Calculated properties

Crystal, Space group, System, expt., Functional, Remark, Result
Ga5AlP2Sb4, P3m1, -, -, HSE06 hybrid DFT, -, bulk modulus 61 GPa
In4Ga2Sb3As3, P3m1, -, -, vdW-DF3-opt2, -, volume 30 Å³/atom
Ga2O3, R-3, -, "Ga2O3 (α, R-3c): density 6.44 g/cm³ (X-ray density)", r2SCAN meta-GGA, -, lattice constant a 5.024 Å; lattice constant c 13.85 Å; density 6.169 g/cm³; mean distance to the nearest neighbour 1.910 Å; shortest distance from Ga to its first shell of neighbours 1.889 Å; longest distance from Ga to its first shell of neighbours 1.991 Å
LaYGa2In2, P-3m1, -, -, GGA-PBEsol, -, "resistivity times mean free path, ρλ (in the basal plane) 19.57 10⁻¹⁶ Ω m²; resistivity times mean free path, ρλ (along c) 13.42 10⁻¹⁶ Ω m²; Poisson's ratio (Hill average) 0.266; longitudinal speed of sound in a polycrystal 3.819 km/s; transverse speed of sound in a polycrystal 2.156 km/s; elastic Debye temperature 249.4 K"
Ge4As7N, R3, -, -, r2SCAN+rVV10, -, formation energy 0.2 eV/atom
CdSc2Ag, P4/mmm, with the lattice vectors of CdY2Ag, -, r2SCAN meta-GGA, without LO-TO splitting, highest zone-center phonon frequency 148 cm-1
YNbO4, Cmc21, -, -, HSE06 hybrid DFT, -, formation energy -3.2 eV/atom
Ti2MoAlN2, Imm2, at p = 12 GPa, -, r2SCAN meta-GGA, -, longest distance from Ti to its first shell of neighbours 2.054 Å; change in volume -5.566 %
ZrSi2-type HfSi2, -, -, volume 16.23 Å³/atom (diffraction), MACE-MPA-0 (machine-learned potential), -, volume 16 Å³/atom
TiRuAgPt, Pmmm, -, -, GGA-PBEsol, -, "density of states within about 0.2 eV of the Fermi level 0.883 states/eV per atom; mean Fermi velocity 2.824 10⁵ m/s; shear modulus (Hill average) 102.7 GPa; Young's modulus (Hill average) 267.1 GPa; Drude plasma energy (mean over directions) 4.100 eV; resistivity times mean free path, ρλ (mean over directions) 10.06 10⁻¹⁶ Ω m²"
InGa3P3Sb, R3m, under biaxial strain of -0.5% in the (0001) plane, -, r2SCAN meta-GGA, -, strain normal to the (0001) plane 0.233 %
ZrWIr6, P4/mmm, -, -, WC, -, density of states within about 0.2 eV of the Fermi level 0.398 states/eV per atom
CdZn4Se3Te2, Imm2, -, -, GGA-PBEsol, without LO-TO splitting, highest zone-center phonon frequency 218 cm-1
Sn4Si3C, P3m1, under biaxial strain of +1.5% in the (0001) plane, -, MACE-MPA-0 (machine-learned potential), -, volume 25 Å³/atom
Sc2PdAg, Fm-3m, -, -, GGA-PBEsol, -, lowest optical phonon at the zone centre (negative if imaginary) 65.35 cm⁻¹
Pd3InSnSe2, R-3m, -, -, HSE06 hybrid DFT, -, density of states within about 0.2 eV of the Fermi level 0.402 states/eV per atom
Mg2Y2Au2AgZn, P-4m2, -, -, r2SCAN meta-GGA, -, formation energy -0.6 eV/atom
CsIO3, Pmn21, -, CsIO3 (R3m): band gap 4.2 eV (powder), GW (G₀W₀@r2SCAN), -, theoretical smallest direct gap 4.487 eV; median energy of the optical transitions 9.837 eV
TiRuPdPt, Pmmm, -, -, GGA-PBEsol, -, volume 14 Å³/atom
Cd3STe2, Imm2, -, -, AM05, without LO-TO splitting, highest zone-center phonon frequency 277 cm-1
AlB3N3P, Cm, -, -, PET-OMat-S (machine-learned potential), -, lowest optical phonon at the zone centre (negative if imaginary) 167.6 cm⁻¹
Zr4MgSn, I422, -, -, r2SCAN meta-GGA, -, "density of states within about 0.2 eV of the Fermi level 0.923 states/eV per atom; Drude plasma energy (mean over directions) 2.582 eV; Drude plasma energy (in the basal plane) 2.254 eV; Drude plasma energy (along c) 3.137 eV; resistivity times mean free path, ρλ (mean over directions) 21.31 10⁻¹⁶ Ω m²; resistivity times mean free path, ρλ (in the basal plane) 27.15 10⁻¹⁶ Ω m²"
Ge3Sb4, Fd-3m, -, -, mTASK, -, theoretical band gap 0.0 eV
Sr3GeO5, P-43m, at p = 15 GPa, -, rigid-ion Morse (force field), -, volume 15 Å³/atom